Simulation summary

Crystal & Symmetry & Case & Functional & Remark & Result & experiment \\
\hline
Sc7AlN8 & P2/m & As substituting for N (site 3 of 4), 1 in 16 & GW (G0W0@r2SCAN) & - & calculated widest gap near the Fermi level 0.510 eV; calculated gap between filled and empty levels 0.510 eV & - \\
tetragonal STO & I4/mcm & titanium-site germanium, sublattice concentration 1/8 & LDA & - & calculated widest gap near the Fermi level 1.838 eV; calculated gap between filled and empty levels 1.838 eV & undoped SrTiO3 (I4/mcm): band gap = 3.2 eV (single crystal, 4.2 K, spectroscopic ellipsometry) \\
Pt$_{2}$PdSrO$_{6}$ & Cmmm & - & HSE06 & - & calculated widest gap near the Fermi level 1.623 eV; calculated gap between filled and empty levels 1.623 eV & - \\
Rb2ReBr6 & Fm-3m & neutral Re interstitial, 36-atom cell & HSE06 & not the ground state; doubtful & calculated widest gap near the Fermi level 1.679 eV; calculated gap between filled and empty levels 0.880 eV; net spin moment of the cell 3 μB; largest spin moment on one atom 2.619 μB & - \\
KNbO$_{3}$ (potassium niobate) & Pm & potassium-site hafnium, sublattice concentration 1/6 & LDA & - & calculated widest gap near the Fermi level 2.218 eV; calculated gap between filled and empty levels 0.000 eV & - \\
Zn$_{2}$MgS$_{2}$Se & Cm & magnesium-site calcium, sublattice concentration 1/6 & HSE06 & - & calculated widest gap near the Fermi level 3.219 eV; calculated gap between filled and empty levels 3.219 eV & - \\
AlIn$_{3}$Sc$_{4}$N$_{8}$ & Pm & neutral nitrogen vacancy defect (next to 2 Al, 3 In and 1 Sc), 32 atoms per supercell & r2SCAN & - & calculated widest gap near the Fermi level 0.959 eV; calculated gap between filled and empty levels 0.000 eV & - \\
TeAsI & C2/m & - & vdW-DF3-opt2 & - & calculated widest gap near the Fermi level 0.478 eV; calculated gap between filled and empty levels 0.478 eV & - \\
AgGaTe$_{2}$ (silver gallium telluride) & I-42d & silver-site sodium, sublattice concentration 1/8 & r2SCAN & - & calculated widest gap near the Fermi level 0.842 eV; calculated gap between filled and empty levels 0.842 eV & undoped AgGaTe2 (chalcopyrite, I-42d): band gap = 1.32 eV (300 K) \\
wurtzite gallium phosphide & - & - & HSE12s & - & calculated widest gap near the Fermi level 2.198 eV; calculated gap between filled and empty levels 2.198 eV & GaP (P63mc): band gap = 2.19 eV (nanostructure, film, 10 K, photoluminescence excitation) \\
RhZrAs & F-43m & neutral arsenic vacancy defect, 24 atoms per supercell & AM05 & - & calculated widest gap near the Fermi level 0.397 eV; calculated gap between filled and empty levels 0.000 eV & - \\
monoclinic hafnia & - & - & HSE12s & - & calculated widest gap near the Fermi level 6.040 eV; calculated gap between filled and empty levels 6.040 eV & band gap = 6.0 eV (monoclinic, approximate) \\